Calculations on D019 YAl3 (P63/mmc) with r2SCAN+D3 yield an a-axis lattice constant of 6.239 Å and a cell parameter along the c axis of 4.571 Å. Experimentally, it has a = 6.299, c = 4.584 Å (hexagonal, low-temperature). Calculations on B20 RuGe (P213) with vdW-DF3-opt2 yield an a-axis lattice constant of 4.864 Å. Measurements on it find a = 4.847 Å (X-ray diffraction). With DFT-PBEsol, we obtain for SbSeI (Pnma) an a-axis lattice constant of 8.619 Å, a cell parameter along the b axis of 4.092 Å and a cell parameter along the c axis of 10.489 Å. In the lab, it shows a = 8.708, b = 4.131, c = 10.422 Å (on the paper's own axes). With r2SCAN+rVV10, we obtain for LaAu2Ge2 (I4/mmm) an a-axis lattice constant of 4.443 Å and a cell parameter along the c axis of 10.459 Å. In the lab, it shows a = 4.422, c = 10.45 Å (ThCr2Si2-type tetragonal, 300 K, powder XRD). With r2SCAN+D4, we obtain for full-Heusler Ru$_{2}$HfSn an a-axis lattice constant of 6.391 Å. Calculations on perovskite CaSnO$_{3}$ with revPBE+D3 yield an a-axis lattice constant of 5.716 Å, a cell parameter along the b axis of 7.934 Å and a cell parameter along the c axis of 5.535 Å. In the lab, it shows a = 3.92 Å (perovskite, cubic or pseudocubic perovskite cell, on the paper's own axes). With revTPSS, we obtain for β′-Ni$_{2}$TiAl an a-axis lattice constant of 5.831 Å. Experiment gives it a = 5.85 Å (L2_1 (Heusler)). Calculations on Y-123 (Ba$_{2}$YCu$_{3}$O$_{7}$) with r2SCAN0 yield an a-axis lattice constant of 3.831 Å, a cell parameter along the b axis of 3.835 Å and a cell parameter along the c axis of 11.649 Å. When it is measured, a = 3.813, b = 3.881, c = 11.633 Å (diffraction, on the paper's own axes). With DFT-PBEsol, we obtain for HoAu$_{2}$ (I4/mmm) an a-axis lattice constant of 3.661 Å and a cell parameter along the c axis of 8.891 Å. Experimentally, it has a = 3.677, c = 8.942 Å (diffraction). Calculations on K$_{2}$CuGa$_{3}$Se$_{6}$ (C2/c) with DFT-PBE yield an a-axis lattice constant of 11.192 Å, a cell parameter along the b axis of 11.222 Å and a cell parameter along the c axis of 21.122 Å. Calculations on CuInTe$_{2}$ (I$\bar{4}$2d) with revPBE yield an a-axis lattice constant of 6.354 Å and a cell parameter along the c axis of 12.762 Å. Measurements on CuInTe2 (I-42d) find a = 6.17 Å (298 K). Calculations on LiN$_{3}$ (C2/m) with B3LYP yield an a-axis lattice constant of 5.673 Å, a cell parameter along the b axis of 3.378 Å, a cell parameter along the c axis of 4.984 Å and a beta of 108.11 degrees. As measured, it has a = 5.627, b = 3.319, c = 4.979 Å (on the paper's own axes). With DFT (LDA), we obtain for monoclinic SrAl$_{2}$O$_{4}$ an a-axis lattice constant of 5.114 Å, a cell parameter along the b axis of 8.673 Å, a cell parameter along the c axis of 8.301 Å and a beta of 93.63 degrees. As measured, it has a = 8.444, b = 8.822, c = 5.16 Å (298 K, powder diffraction, on the paper's own axes). With PBE0, we obtain for tetragonal Fe$_{2}$B an a-axis lattice constant of 5.108 Å and a cell parameter along the c axis of 4.305 Å. In the lab, it shows a = 5.078, c = 4.249 Å (tetragonal). Calculations on cubic BaSnO3 (Pm-3m) with HSEsol yield an a-axis lattice constant of 4.087 Å. Experiment gives BaSnO3 (Pm-3m) a = 4.101 Å (cubic perovskite, powder, X-ray diffraction). With optB86b-vdW, we obtain for PrNi$_{5}$ (P6/mmm) an a-axis lattice constant of 4.944 Å and a cell parameter along the c axis of 3.940 Å. As measured, it has a = 4.957, c = 3.976 Å (CaCu5 type). With DFT-PBEsol, we obtain for Tl2Hg3Se4 (C2/c) an a-axis lattice constant of 11.937 Å, a cell parameter along the b axis of 6.950 Å, a cell parameter along the c axis of 13.183 Å and a beta of 116.78 degrees. Calculations on Pb$_{5}$(PO$_{4}$)$_{3}$Cl (P6$_{3}$/m) with DFT-PBEsol yield an a-axis lattice constant of 9.990 Å and a cell parameter along the c axis of 7.276 Å. Experiment gives Pb5(PO4)3Cl (P63/m) a = 9.97, c = 7.33 Å (pyromorphite). Calculations on CaMn$_{2}$O$_{4}$ marokite with revTPSS yield an a-axis lattice constant of 3.169 Å, a cell parameter along the b axis of 9.887 Å and a cell parameter along the c axis of 9.691 Å. As measured, CaMn2O4 (Pbcm) has a = 3.149, b = 9.98, c = 9.66 Å (280 K, diffraction, on the paper's own axes). Calculations on ErVO4 (I41/amd) with rev-vdW-DF2 yield an a-axis lattice constant of 7.084 Å and a cell parameter along the c axis of 6.250 Å. Experiment gives ErVO4 (I41/amd) a = 7.101, c = 6.274 Å (X-ray powder diffraction). Calculations on antifluorite K2O (Fm-3m) with revPBE yield an a-axis lattice constant of 6.608 Å. Experiment gives it a = 6.449 Å (antifluorite). Calculations on Tl2Cd2(SO4)3 (P213) with PBE+D3 (remark: D3 may have made this false) yield an a-axis lattice constant of 10.543 Å. Experiment gives it a = 10.374 Å (diffraction). With r2SCAN-L, we obtain for isoferroplatinum (FePt$_{3}$) an a-axis lattice constant of 3.910 Å. Experimentally, it has a = 3.858 Å (AuCu3 I type (L1_2)). Calculations on hcp Y (P6$_{3}$/mmc) with r2SCAN+D4 yield an a-axis lattice constant of 3.631 Å and a cell parameter along the c axis of 5.861 Å. Experimentally, it has a = 3.65, c = 5.741 Å (hcp, 298 K).